Computed values

FrAuSe (space group Cmcm), (100) surface, 10.9 Å film / r²SCAN / computed smallest direct gap: 1.913 eV
β-CsBiS2 (space group P21/c, #14) / HSE12s / computed smallest direct gap: 2.489 eV [experiment: band gap = 1.43 eV (β, CsSbS2 type)]
Hf2SSe3 (space group Pmn21, #31), ultrathin sheet, 2 ML / r²SCAN+D3(BJ) / computed smallest direct gap: 0.989 eV [experiment: bulk Hf2SSe3 (alloy, P-3m1): band gap = 1.35 eV (300 K, optical absorption edge)]
calcium mercury iodide CaHgI2 (space group R-3m, #166), (11-20) surface plane, slab thickness = 15.4 Å / LDA / computed smallest direct gap: 3.324 eV
magnesium metagermanate, (110)-oriented film, ≈8-Å-thick layer / PBEsol / computed smallest direct gap: 2.040 eV
potassium lithium antimonide KLi2Sb, (010)-oriented film, around 14 Å in thickness, indices relative to the ordered structure's axes, outermost Li exchanged for Na / GW (G0W0 from PBE) / computed smallest direct gap: 1.336 eV
Al2GeSe (space group I-42d, #122), (110) surface plane, slab thickness = 10.1 Å / r²SCAN / computed smallest direct gap: 0.934 eV
β-sodium metagallate / r²SCAN / computed smallest direct gap: 3.564 eV
Rb2N3I (space group P4/mbm, #127), (100) surface plane, slab thickness = 12.4 Å / MS1 / computed smallest direct gap: 4.364 eV
indium gallium aluminum oxide InGaAl2O6 (space group C2/c, #15), (100) surface plane, slab thickness = 8.0 Å / PBEsol / computed smallest direct gap: 2.175 eV
SrCF (space group C2/m), (010) surface, 6.1 Å film / HSEsol / computed smallest direct gap: 4.456 eV
lead cadmium telluride PbCd4Te5 (space group Imm2, #44), (100) surface plane, slab thickness = 9.2 Å / vdW-DF3-opt2 / computed smallest direct gap: 1.244 eV